compound, space group, case, functional, remark, result, experimental value
ordered AlAs0.75P0.25, P-43m, "Zn atom occupying an Al lattice site, 1 of 16 replaced", revPBE+D3(BJ), doubtful, substitution energy E_sub 1.34 eV, -
MgZnO2, Ama2, "(100) surface, 11.5 Å film", DFT-PBE, -, average nearest-neighbor distance 1.941 angstrom; distance between the top and bottom atomic planes of the slab 9.920 angstrom; smallest interatomic separation 1.899 angstrom, -
Ta2O5, Pmmn, -, DFT-r2SCAN, doubtful: it includes the strain energy of another functional's geometry, formation energy from the elements -3.10 eV/atom, "Ta2O5 (phase not stated): formation enthalpy = -2100 kJ/mol, or -3.1 eV/atom (298 K)"
(0 0 1)-oriented B20 NiSi surface, -, t_film = 6.7 Å, DFT-PBEsol, -, average nearest-neighbor distance 2.303 angstrom; distance between the top and bottom atomic planes of the slab 5.316 angstrom; smallest interatomic separation 2.270 angstrom, -
Ge7Si5, Cm, -, AM05, -, theoretical widest band gap in the vicinity of the Fermi level 0.353 eV; theoretical HOMO-LUMO energy gap ΔE_HL 0.353 eV, -
B2 NiAl, -, "neutral H interstitial, 32-atom cell, Ni-rich growth conditions", DFT-PBEsol, -, formation energy E_f 0.61 eV, -
Zr6C5N, P-31m, -, DFT (LDA), doubtful: it includes the strain energy of another functional's geometry, mixing energy relative to ZrN and ZrC in the P63/mmc structure 16.17 meV atom⁻¹, -
(1 0 0)-oriented VTaO4 surface, I-4m2, t_film = 3.9 Å, r2SCAN+rVV10, -, largest local spin magnetic moment μ_spin 1.759 Bohr magnetons, -
gray selenium (Se), -, "neutral Cu interstitial, supercell of 27 atoms", PBE+D3(BJ), -, theoretical widest band gap in the vicinity of the Fermi level 0.290 eV; theoretical HOMO-LUMO energy gap ΔE_HL 0.000 eV, "undoped Se (hexagonal selenium, P3121): band gap = 1.8 eV (quoted experimental value)"
W6Mo, C2/m, "(110) surface, 8.6 Å film", DFT-PBEsol, -, "near-Fermi-level density of states (DOS, window half-width ≈ 0.2 eV) 0.783 states/eV per atom", -
TiSi, P6_3/mmc, -, DFT-PBEsol, -, average v_F 2.898 10⁵ m/s, -
NaPt2Se3, P6_3mc, "neutral vacancy on the Pt sublattice (4-fold site), 24-atom cell, chemical potentials of the pure elements", PET-OMat-S (machine-learned potential), -, formation energy E_f 1.63 eV, -
ε-InSe, -, "neutral vacancy on the Se sublattice (site 1 of 2), 32-atom cell, Se-rich growth conditions", vdW-DF-C09, doubtful: it includes the strain energy of another functional's geometry, formation energy E_f 2.36 eV, -
(10-10)-oriented 2H-SiC surface, -, "d_slab = 10.7 Å, hydrogen termination", DFT (LDA), -, theoretical E_g (direct) 3.062 eV, "bulk SiC (3C, F-43m): smallest direct gap = 5.8 eV (X5v-X1c critical point transition, assigned with band calculation, reflectivity)"
ordered Sn1.5Ge0.5C, P3m1, "B atom occupying a C lattice site (site 1 of 4), 25% B-doped", DFT (LDA), -, "near-Fermi-level density of states (DOS, window half-width ≈ 0.4 eV) 0.179 states/eV per atom", -
1T-SnSe2, P-3m1, "sheet, 1 layer", LAK, -, CBM depth below vacuum 5.01 eV, SnSe2 (P-3m1): electron affinity = 5.18 eV (n-type)
SnGe2N4, P2_1/m, "Ga atom occupying a Ge lattice site (site 1 of 2), 1 of 12 replaced", DFT-r2SCAN, -, theoretical widest band gap in the vicinity of the Fermi level 1.384 eV; theoretical HOMO-LUMO energy gap ΔE_HL 0.000 eV, -
(0001)-oriented CaMg2Sb2 surface, P-3m1, t_film = 22.4 Å, DFT-r2SCAN, doubtful: it includes the strain energy of another functional's geometry, surface energy γ 0.58 J/m², -
(0 1 0)-oriented ordered CdSe0.25Te0.75 surface, Cm, t_film = 6.9 Å, HSE06@PBE, -, IP 6.00 eV, -
CoFe, Cmmm, "(010) surface, 16.2 Å film", DFT-PBE, -, electron work function 4.88 eV, -
wurtzite GeC, -, "neutral H interstitial, 48-atom cell, Ge-rich growth conditions", DFT-PBE, -, formation energy E_f 2.86 eV, -
NaBH8O7, P-1, -, PBE+D3(BJ), -, a-axis lattice constant 6.615 angstrom; b-axis lattice constant 6.981 angstrom; c-axis length 7.239 angstrom, "a = 6.837 Å (single crystal, single-crystal X-ray diffraction, on the paper's own axes)"
ordered MoP0.5As1.5, Cm, "Si atom occupying an As lattice site (site 1 of 3), 5.56% Si-doped", DFT-PBE, -, "near-Fermi-level density of states (DOS, window half-width ≈ 0.4 eV) 0.337 states/eV per atom", -
TaNb3, Fm-3m, -, DFT-PBEsol, -, mean atomic volume 17.5 Å³/atom, -